DFT results

r²SCAN+rVV10 gives YSb3Se6 (P2_1/m) an average volume per atom of 26.9 A^3/atom.
r2SCAN gives InB3O6 (C2) an average volume per atom of 12.0 A^3/atom.
r2SCAN predicts that WC-type NbN has an average volume per atom of 10.9 A^3/atom. As measured, NbN (P-6m2) has a volume of 10.44 Å³/atom (diffraction).
r2SCAN gives double perovskite Ba2ScTaO6 (Fm-3m) an average volume per atom of 14.0 A^3/atom.
r2SCAN gives PbFCl-type NdSeF an average volume per atom of 19.5 A^3/atom.
rev-vdW-DF2 predicts that Ba2RhCu (P6_3/mmc) has an average volume per atom of 34.1 A^3/atom.
PBEsol predicts that NaCl-type ThN has an average volume per atom of 16.8 A^3/atom. Experiment gives it a volume of 17.01 Å³/atom (diffraction).
r²SCAN+D4 gives Bi2Se2S (R-3m) an average volume per atom of 28.3 A^3/atom.
r2SCAN predicts that Bi2O2(SO3) (Pc) has an average volume per atom of 16.0 A^3/atom.
rev-vdW-DF2 gives Ga3AsTe2Se (Cm) an average volume per atom of 27.7 A^3/atom.
r2SCAN predicts that CuGeAsTe (Pca2_1) has an average volume per atom of 24.3 A^3/atom.
r2SCAN gives ordered Mg0.5Zn0.5Ga (P4/mmm) an average volume per atom of 16.9 A^3/atom.